First-principles data

trigonal SrCd₂Sb₂ [P-3m1] | r²SCAN+rVV10 | a-axis lattice constant 4.723 angstrom | c 7.816 angstrom; vs experiment: a = 4.709, c = 7.822 Å (diffraction)
pyrite-type RuSe₂ | HSE06+D3 | computed minimum vertical gap between the valence and conduction bands 1.60 eV
alpha-KYbW₂O₈ | r²SCAN+D3 | a-axis lattice constant 10.575 angstrom | lattice parameter b 10.230 angstrom | c 7.464 angstrom | β 130.68 deg
BaEr2CuO5 [Pnma] | LDA | a-axis lattice constant 11.864 angstrom | lattice parameter b 5.522 angstrom | c 6.943 angstrom; vs experiment: a = 12.12, b = 5.613, c = 7.093 Å (diffraction, on the paper's own axes)
CdSnP₂ chalcopyrite | BEEF-vdW | computed minimum vertical gap between the valence and conduction bands 0.26 eV; vs experiment: band gap = 1.17 eV (chalcopyrite)
cubic Au [Fm-3m] | BEEF-vdW | a-axis lattice constant 4.211 angstrom; vs experiment: a = 4.079 Å (fcc, 298 K, X-ray diffraction)
hexagonal TbInO₃ [P6₃cm] | BLYP | volume per atom 15.0 Å³/atom; vs experiment: volume = 14.14 Å³/atom (273 K, diffraction)
cubic Ba₂EuSbO₆ [Fm-3m] | r²SCAN+D3 | net magnetization 0.60 μ_B/atom
Ti5Si3 [P63/mcm] | r²SCAN | heat of formation -0.80 eV atom⁻¹; vs experiment: formation enthalpy = -139 kcal/mol (298 K)
rhombohedral Cr₂O₃ [R-3c] | r²SCAN+U, with HSE06's ε∞ | highest zone-centre mode frequency (LO/TO splitting included) 751 cm-1
Ce2O3 [P-3m1] | LAK | a-axis lattice constant 3.900 angstrom | c 6.201 angstrom; vs experiment: a = 3.88, c = 6.06 Å (D5_2 type, trigonal)
cubic SrB₆ [Pm-3m] | HSEsol | a-axis lattice constant 4.166 angstrom; vs experiment: a = 4.19 Å (cubic hexaboride)
PbBi2S4 [Pnma] | revPBE+D3 | elastic stiffness constant C33 90.7 GPa | elastic stiffness constant C44 41.1 GPa | elastic stiffness constant C66 29.8 GPa
C14 GdRu₂ | r²SCAN+rVV10 | spin magnetic moment μS on the gadolinium atom 7.17 μ_B | spin magnetic moment μS on the ruthenium atom 0.61 μ_B
tetragonal KO2 [I4/mmm] | HSEsol | computed E_gap 2.13 eV
ErAG (Er₃Al₅O₁₂) | AM05 (remark: 4f levels left out) | computed minimum vertical gap between the valence and conduction bands 4.75 eV